Simulation summary

Calculations on Ca(ClO2)2 (Ccce) with r²SCAN, of the electrons alone, at long wavelengths yield a refractive index anisotropy (Δn) of 0.090 and a refractive index of 1.750.

Calculations on CsNbMoO$_6$ (Imma, no. 74) with HSE06, of the electrons alone, at long wavelengths yield a refractive index anisotropy (Δn) of 0.080 and a refractive index of 2.294.

With r²SCAN, of the electrons alone, at long wavelengths, we obtain for K$_4$CdSb$_2$ (R-3m, no. 166) a refractive index anisotropy (Δn) of 0.460 and a refractive index of 2.205.

Calculations on CuSCN (P63mc) with r²SCAN, of the electrons alone, at long wavelengths yield a refractive index anisotropy (Δn) of 0.580 and a refractive index of 2.161.

Calculations on beta-LiAsSe$_2$ with r²SCAN, of the electrons alone, at long wavelengths yield a refractive index anisotropy (Δn) of 0.891 and a refractive index of 3.340.

With r²SCAN, of the electrons alone, we obtain for cadmium(II) sulfate (Cmcm) a refractive index anisotropy (Δn) of 0.015 and a refractive index of 1.677.

Calculations on HgLi$_2$SeI$_2$ (Cmc2$_1$) with r²SCAN, of the electrons alone, at long wavelengths yield a refractive index anisotropy (Δn) of 0.274 and a refractive index of 2.033.

With r²SCAN, of the electrons alone, at long wavelengths, we obtain for α-GaGeTe a refractive index anisotropy (Δn) of 0.452 and a refractive index of 3.240.

Calculations on TlScSe$_2$ (R-3m, no. 166) with r²SCAN, of the electrons alone yield a refractive index anisotropy (Δn) of 0.177 and a refractive index of 2.992.

Calculations on CdGa$_2$Te$_4$ (I-42m, no. 121) with r²SCAN, of the electrons alone, at long wavelengths yield a refractive index anisotropy (Δn) of 0.074 and a refractive index of 3.004. Experimentally, CdGa2Te4 (I-4) has a refractive index of 3 (spectroscopic ellipsometry).

Calculations on lithium cobaltate (R3m) with r²SCAN+U, of the electrons alone, at long wavelengths yield a refractive index anisotropy (Δn) of 0.528 and a refractive index of 2.281.

With r²SCAN, of the electrons alone, we obtain for alpha-ZrNI a refractive index anisotropy (Δn) of 0.511 and a refractive index of 2.417.

With HSE06, of the electrons alone, at long wavelengths, we obtain for MgB$_2$O$_4$ (Pbcn, no. 60) a refractive index anisotropy (Δn) of 0.099 and a refractive index of 1.601. Measurements on MgB2O4 (phase not stated) find a refractive index of 1.605 (at 589 nm, least principal value).

With r²SCAN, of the electrons alone, we obtain for HgC$_2$N$_3$ (P-1, no. 2) a refractive index anisotropy (Δn) of 0.707 and a refractive index of 1.979.

Calculations on KPt$_2$Se$_3$ (R-3m, no. 166) with r²SCAN, of the electrons alone, at long wavelengths yield a refractive index anisotropy (Δn) of 1.186 and a refractive index of 3.020.

With r²SCAN, of the electrons alone, at long wavelengths, we obtain for TlLaSnTe$_3$ (Imm2, no. 44) a refractive index anisotropy (Δn) of 0.521 and a refractive index of 3.700.

With r²SCAN, of the electrons alone, at long wavelengths, we obtain for ZrCl$_4$ (I4$_1$/amd, no. 141) a refractive index anisotropy (Δn) of 0.178 and a refractive index of 2.145.

Calculations on Pb3SnTe4 (R-3m) with r²SCAN, of the electrons alone, at long wavelengths yield a refractive index anisotropy (Δn) of 0.017 and a refractive index of 5.264.

Calculations on Pb$_2$GeS$_4$ (P2$_1$, no. 4) with r²SCAN, of the electrons alone, at long wavelengths yield a refractive index anisotropy (Δn) of 0.143 and a refractive index of 2.789.

With r²SCAN, of the electrons alone, at long wavelengths, we obtain for Ra$_2$YSbO$_6$ (Fm-3m, no. 225) a refractive index anisotropy (Δn) of 0.000 and a refractive index of 2.010.

With r²SCAN, of the electrons alone, at long wavelengths, we obtain for ZnSb2O3Cl2 (Pnma) a refractive index anisotropy (Δn) of 0.056 and a refractive index of 1.986.

With r²SCAN, of the electrons alone, at long wavelengths, we obtain for NbO2Cl (Ama2) a refractive index anisotropy (Δn) of 0.109 and a refractive index of 2.032.

Calculations on LaBiO$_2$Te (Cmcm, no. 63) with r²SCAN, of the electrons alone, at long wavelengths yield a refractive index anisotropy (Δn) of 0.213 and a refractive index of 2.873.

With r²SCAN, of the electrons alone, at long wavelengths, we obtain for celestine (SrSO4) (Pnma) a refractive index anisotropy (Δn) of 0.012 and a refractive index of 1.646. Experiment gives SrSO4 (Pnma) a size of the birefringence of 0.009 (celestite, single crystal, at 589 nm) and a refractive index of 1.622 (celestine).